HfTa2W3C6 in P4mm by SCAN -> density of states within about 0.4 eV of the Fermi level 0.380 states/eV per atom
SbGa3P3As in R3m, no. 160 by GFN1-xTB (tight binding) -> volume 24 Å³ per atom
ordered Cd0.5Hg0.5O in R-3m, no. 166 by r2SCAN -> density 8.604 g/cm³, mean distance to the nearest neighbour 2.075 Å, lattice constant a 3.502 Å, lattice constant c 18.81 Å, mean distance from the Cd site to its 6 nearest neighbours 2.322 Å
Al3PN2 in P3m1, no. 156 by HSE06 (remark: doubtful: it includes the strain energy of another functional's geometry) -> energy of formation -0.9 eV per atom
SnGeSeTe in P21/m, no. 11, uniaxial strain ε = -1% along [010] by r2SCAN+rVV10 -> lowest optical phonon at the zone centre (negative if imaginary) 30.78 cm⁻¹
BaCaIrAgN in Imma, +1% biaxial strain in the (001) plane, other dimensions held by r2SCAN+SOC -> density of states within about 0.2 eV of the Fermi level 0.438 states/eV per atom
CaZn2La in Fm-3m, no. 225 by PBEsol -> volume 24 Å³ per atom
ordered ZnS0.5Se0.5 in Pmn21, no. 31 by PBEsol (remark: without LO-TO splitting) -> top optical phonon 316 cm⁻¹
Sc2S2Se in Immm, no. 71 by rev-vdW-DF2 (remark: doubtful) -> hole mass (harmonic mean over directions) 0.321 m_e
YCuBC in P4/nmm, no. 129 by optB88-vdW -> calculated band gap 0.0 eV
ZnS in P3m1, no. 156, +2% equibiaxial strain in (10-10) by PBEsol (remark: without LO-TO splitting) -> top optical phonon 328 cm⁻¹ [measured: unstrained ZnS (F-43m): highest zone-centre phonon 276.9 cm⁻¹ (inelastic neutron scattering at room temperature)]
ordered W0.5Mo1.5Nb in Cmmm, no. 65 by PBEsol -> bulk modulus 252 GPa
CaMgS2 in P4/mmm, no. 123 by PBEsol -> hole mass (harmonic mean over directions) 0.439 m_e, shear modulus (Hill average) 45.62 GPa, Young's modulus (Hill average) 111.9 GPa, energy relative to the R-3m structure 47.29 meV/atom, Poisson's ratio (Hill average) 0.226
SrScAg2 in P4/mmm, no. 123 by MS-B86bl -> volume 25 Å³ per atom
CaAgBi in F-43m, no. 216 by PET-OMat-S (machine-learned potential) -> energy of formation -0.5 eV per atom
Hf2ZrSSe5 in Cm, -2% biaxial strain in the (001) plane by MACE-MPA-0+D3(BJ) (machine-learned potential) -> volume 23 Å³ per atom
Pb2Hg4Se3S3 in P1, no. 1 by BEEF-vdW (remark: doubtful: it relaxed to a cell whose proportions differ from the given one's by over 8%) -> volume 33 Å³ per atom
Si7C in Pmm2, no. 25 by SevenNet-0 (machine-learned potential) -> lowest optical phonon at the zone centre (negative if imaginary) 124.9 cm⁻¹
In5GaN6 in P31m, no. 157 by PBEsol -> lowest optical phonon at the zone centre (negative if imaginary) 89.25 cm⁻¹, mean lattice thermal conductivity at 300 K 61.71 W/(m K), lattice thermal conductivity across the c axis at 300 K 58.29 W/(m K), lattice thermal conductivity along the c axis at 300 K 68.55 W/(m K), mean lattice thermal conductivity at 300 K with a single isotope of each element 62.52 W/(m K)
Ba2RhPd in R3m by SCAN+rVV10 -> volume 37 Å³ per atom
Ga2ZnGeN4 in I-4, no. 82 by HSE06 -> lowest optical phonon at the zone centre (negative if imaginary) 184.9 cm⁻¹
GaAl4P2As3 in I-4m2, +1.5% uniaxial strain along [110] by r2SCAN -> lattice constant a 3.975 Å, lattice constant c 27.84 Å, density 3.507 g/cm³, mean distance to the nearest neighbour 2.420 Å, shortest distance from Ga to its first shell of neighbours 2.395 Å, longest distance from Ga to its first shell of neighbours 2.395 Å
MnGa4 in Im-3m, no. 229 by r2SCAN+SOC -> net moment 0.0 μB per atom
NbTa2W3 in Amm2, no. 38 by r2SCAN -> electron-phonon coupling constant λ 0.439, electrons' mean free path at 300 K 9.756 nm
Mg3Cd3Zn2O8 in P4mm, no. 99 by PBEsol -> elastic constant C44 65.74 GPa, Poisson's ratio (Hill average) 0.316, longitudinal speed of sound in a polycrystal 6.136 km/s, transverse speed of sound in a polycrystal 3.185 km/s, elastic Debye temperature 477.4 K
CrAs2 in C2/m, no. 12 by rev-vdW-DF2 -> density of states within about 0.2 eV of the Fermi level 0.564 states/eV per atom
ordered K0.75Na0.25Cl in Cmmm, no. 65 by DD-PBE0 -> calculated band gap 8.7 eV
Sc2Ni2Si in Immm, -0.75% biaxial strain in the (001) plane by PBEsol -> volume 15 Å³ per atom
HfSnO4 in C2/m, no. 12 by PBEsol -> lowest optical phonon at the zone centre (negative if imaginary) 69.30 cm⁻¹
MnAl in P4/mmm, no. 123, 5 GPa by BEEF-vdW (remark: without LO-TO splitting) -> top optical phonon 360 cm⁻¹
Ta5W in P4/mmm, no. 123 by PBEsol -> lowest optical phonon at the zone centre (negative if imaginary) 55.59 cm⁻¹
rock-salt ZrC in Fm-3m, no. 225, uniaxial strain ε = -2% along [111] by HSE06 (remark: without LO-TO splitting) -> top optical phonon 429 cm⁻¹ [measured: unstrained ZrC (Fm-3m): zone-centre TO phonon 13 THz (zone-centre optical mode, TO and LO not distinguished)]